Simulation summary

formula	symmetry	method	remark	ΔH_f [eV per atom]	measured
Zr4CN3	Cmmm	LDA	-	-1.91	-
rhombohedral SrAl2NbO6	R32	PBE	-	-2.62	-
monoclinic Ta2TiVC4	P2/m	PET-OMat-S (machine-learned potential)	-	-0.67	-
rhombohedral B2NSb	R3m	PET-MAD-S 1.6 (machine-learned potential)	-	0.74	-
hexagonal AuGaS2	P-6m2	LDA	-	-0.08	-
rhombohedral ordered Sc0.6Ga0.2Al0.2N	R3m	MACE-MPA-0 (machine-learned potential)	-	-1.40	-
TaSi7C8	P3m1	PBE	-	-0.17	-
klockmannite copper monoselenide	-	LDA	-	-0.09	formation enthalpy = -41 kJ/mol (298 K, thermochemical tables)
hexagonal MnPtP	P-62m	PBE	doubtful	-0.37	-
tetragonal Sr2HfPbO6	P4/mmm	PBE	-	-2.43	-
Fe4Pd	R-3m	BLYP	doubtful: it includes the strain energy of another functional's geometry	0.05	-
Ge2Ga2S5	P-3m1	LDA	-	-0.59	-